DFT results

Crystal & Space group & Case & Functional & Volume [Å³ per atom] & lab value \\
\hline
gray tin (elemental tin) & - & - & AM05 & 35.3 & volume 34.19 Å³/atom (diffraction) \\
OsTl$_{2}$Cl$_{3}$Br$_{3}$ & Fmm2, No. 42 & biaxially strained by +3.6% in the (001) plane & GGA-PBEsol & 27.4 & - \\
NiRuGe$_{2}$ & P4/mmm, No. 123 & - & GGA-PBE & 13.5 & - \\
magnesium copper oxide (MgCuO2) & P3m1, no. 156 & - & GGA-PBEsol & 10.9 & - \\
ZrY$_{2}$O$_{5}$ & C2/c, No. 15 & biaxially strained by +2.25% in the (001) plane & MACE-MPA-0+D3(BJ) (machine-learned potential) & 14.8 & - \\
In2Ga3N2As3 & Imm2 & - & PET-OMAD-S (machine-learned potential) & 19.4 & - \\
Ti$_{2}$BiLiO$_{6}$ & R3, No. 146 & - & r²SCAN+SOC & 11.5 & - \\
ordered Sn$_{0.25}$Ge$_{0.75}$Te & Cm, No. 8 & - & GGA-PBE & 30.2 & - \\
In4NAs3 & Cmmm & - & GFN1-xTB (tight binding) & 17.8 & - \\
CuPt-ordered Ga$_{0.5}$Al$_{0.5}$As & - & - & GGA-PBE & 23.8 & - \\
Au$_{4}$N$_{3}$Br$_{2}$Cl & C2, No. 5 & - & GGA-PBE & 20.8 & - \\
ordered Ga$_{0.2}$Al$_{0.8}$P$_{0.2}$As$_{0.8}$ & R3m, No. 160 & - & r²SCAN & 22.4 & - \\